Simulation summary

Calculations on Ca₄MgO₆Zn (C2/m, No. 12) with MACE-MPA-0 (machine-learned potential) yield a V/N of 12.6 Å³ per atom. With HISS, we obtain for FePt₂Zr (C2/m, No. 12) (remark: doubtful) a V/N of 15.9 Å³ per atom. Calculations on Al₃As₂InSb₂ (R3m, No. 160) with DFT (PBEsol) yield a V/N of 27.2 Å³ per atom. Calculations on Ca₃Cd₂P₄ (C2/m, No. 12) with HSE12s+SOC yield a V/N of 22.5 Å³ per atom. With r2SCAN meta-GGA, we obtain for SrBiSbSnO6 (R3) a V/N of 16.7 Å³ per atom. Calculations on BrCl₂HRb₄ (P2/m, No. 10) (uniaxially strained by +1% along [100]) with rev-vdW-DF2 yield a V/N of 36.3 Å³ per atom. Calculations on La₂PtSe (R3̄m, No. 166) with DFT (PBEsol) yield a V/N of 27.4 Å³ per atom. With OFR2, we obtain for ordered Hf₀.₂₅Zr₀.₇₅Au₂ (Immm, No. 71) a V/N of 18.3 Å³ per atom. Calculations on NSc₂Si₂Y₂ (I4/mmm, No. 139) with DFT (PBEsol) yield a V/N of 19.2 Å³ per atom. With PET-OMat-S+D3(BJ) (machine-learned potential), we obtain for Li₄S₃Se₃Zr₂ (Cm, No. 8) a V/N of 19.9 Å³ per atom. With r2SCAN+SOC, we obtain for Zr2Ni2Sn (Cmmm) (+1.5% biaxial strain in the (010) plane) a V/N of 17.9 Å³ per atom. Experiment gives unstrained Zr2Ni2Sn (P4/mbm) a volume of 17.05 Å³/atom (diffraction). With DFT (PBEsol), we obtain for Al₃Sc₂Zn (R3̄m, No. 166) ((0001) biaxial strain, ε = -0.75%) a V/N of 17.1 Å³ per atom. With DFT (PBEsol), we obtain for BaAg2Si2 (I4/mmm) (-2% biaxial strain in the (110) plane) a V/N of 20.4 Å³ per atom. With PET-OMAD-S (machine-learned potential), we obtain for Sc2AlGaN4 (C2/m) (+1.2% biaxial strain in the (001) plane) a V/N of 10.1 Å³ per atom. With PET-OMat-S (machine-learned potential), we obtain for Y2LuAlO6 (R-3) a V/N of 12.3 Å³ per atom. Calculations on F₄O₂OsRb₂ (C2/m, No. 12) with DFT (PBEsol) yield a V/N of 16.4 Å³ per atom. With DFT (PBEsol), we obtain for Cd2HfO4 (C2/m) (+2.25% biaxial strain in the (001) plane) a V/N of 13.9 Å³ per atom. Calculations on Au₂MgSn (Fm3̄m, No. 225) with HISS+SOC yield a V/N of 19.2 Å³ per atom. Calculations on Pt₂S₂Te₄Zr (P3m1, No. 156) with rVV10 yield a V/N of 25.2 Å³ per atom. With r2SCAN+rVV10, we obtain for CuPtTa (P6̄m2, No. 187) a V/N of 14.6 Å³ per atom. With Tersoff (force field), we obtain for GeSi₂ (Imma, No. 74) (uniaxially strained by +1% along [010]) a V/N of 21.0 Å³ per atom. With HSE06+D3(BJ), we obtain for TaS2 (R-3m) (-1.6% biaxial strain in the (0001) plane) a V/N of 17.9 Å³ per atom. In experiments on unstrained TaS2 (Fmm2), the volume is 35.06 Å³/atom (diffraction). Calculations on BiCu₂LaO₂Te₂ (P4mm, No. 99) with DFT-LDA yield a V/N of 18.9 Å³ per atom. With MACE-MPA-0+D3(BJ) (machine-learned potential), we obtain for HfO₆Pb₂ (P3̄1m, No. 162) a V/N of 13.5 Å³ per atom. Calculations on chalcostibite CuS₂Sb (Pnma, No. 62) with BEEF-vdW yield a V/N of 22.0 Å³ per atom. As measured, it has a volume of 20.70 Å³/atom (diffraction). Calculations on AgAlS₂Se₂Zn₂ (Fmm2, No. 42) with DFT-LDA yield a V/N of 21.3 Å³ per atom. With HISS, we obtain for CaIn₆MgSc₄ (C2/m, No. 12) a V/N of 23.3 Å³ per atom. With OFR2, we obtain for ordered Al₀.₅Ga₀.₅P (P4̄m2, No. 115) (superlattice, 3/3 stacking) a V/N of 20.2 Å³ per atom. With rev-vdW-DF2, we obtain for 2H-SnS2 (P-3m1) a V/N of 23.1 Å³ per atom. Calculations on AsTeY (P4/nmm, No. 129) with DFT (PBEsol) yield a V/N of 24.1 Å³ per atom. With r2SCAN meta-GGA, we obtain for ordered Cu₃Al₀.₅Ga₀.₅ (P6̄m2, No. 187) a V/N of 12.1 Å³ per atom. Calculations on AsCsNa₂ (Fm3̄m, No. 225) with SCAN+rVV10 yield a V/N of 27.9 Å³ per atom.